{"compound": "ordered Cd0.75Zn0.25Te0.75S0.25", "space_group": "Pmm2", "system": "ε_[001] = +2%, uniaxial", "method": "Stillinger-Weber (force field)", "remark": "without LO-TO splitting", "top optical phonon [cm⁻¹]": 392}
{"compound": "A15 SnV3", "system": "(001) plane strained biaxially by +1%, remaining dimensions unchanged", "method": "hybrid DFT (HSE06)", "remark": "without LO-TO splitting", "top optical phonon [cm⁻¹]": 261}
{"compound": "PdPt3", "space_group": "I4/mmm", "method": "EAM (force field)", "remark": "without LO-TO splitting", "top optical phonon [cm⁻¹]": 184}
{"compound": "MoPtW2", "space_group": "P4/mmm", "method": "DFT (r2SCAN)", "remark": "without LO-TO splitting", "top optical phonon [cm⁻¹]": 222}
{"compound": "ordered MoSe0.5Te1.5", "space_group": "Pm", "system": "+3% [100] uniaxial strain, lateral dimensions fixed", "method": "r²SCAN+D3(BJ)", "remark": "without LO-TO splitting", "top optical phonon [cm⁻¹]": 312}
{"compound": "rhombohedral arsenic(III) telluride", "system": "ε_[0001] = -1.5%, uniaxial", "method": "CHGNet 0.3.0+D3(BJ) (machine-learned potential)", "remark": "without LO-TO splitting", "top optical phonon [cm⁻¹]": 194, "experiment": "unstrained As2Te3 (R-3m): highest zone-centre phonon 198.3 cm⁻¹ (powder, 295 K, Raman scattering)"}
{"compound": "In6PAs4Sb", "space_group": "P3m1", "method": "DFT (r2SCAN)", "remark": "without LO-TO splitting", "top optical phonon [cm⁻¹]": 310}
{"compound": "Ag2SrSnCl6", "space_group": "R3", "method": "PBE0", "remark": "without LO-TO splitting", "top optical phonon [cm⁻¹]": 219}
{"compound": "In2NbTi3", "space_group": "P4/mmm", "system": "P = 10 GPa", "method": "SOGGA11", "remark": "without LO-TO splitting", "top optical phonon [cm⁻¹]": 259}
{"compound": "Mo3Nb4Ru2", "space_group": "P-3m1", "method": "DFT (PBEsol)", "remark": "without LO-TO splitting", "top optical phonon [cm⁻¹]": 232}
{"compound": "SrSc2O4", "space_group": "P21/m", "method": "DFT (r2SCAN)", "remark": "without LO-TO splitting", "top optical phonon [cm⁻¹]": 585}
{"compound": "open-framework elemental silicon (Si24)", "space_group": "Cmcm", "system": "ε_[010] = -0.8%, uniaxial", "method": "DFT (LDA)", "remark": "without LO-TO splitting", "top optical phonon [cm⁻¹]": 540, "experiment": "unstrained Si (diamond, Fd-3m): highest zone-centre phonon 519.5 cm⁻¹ (Raman)"}